Simulation summary

monoclinic copper germanium sulfide, geometry optimized with r2SCAN; DD-RSH-CAM with spin-orbit coupling; calculated E$_{g}$ (direct) 1.49 eV [expt.: band gap = 1.65 eV (powder, 295 K, quantum-efficiency edge)]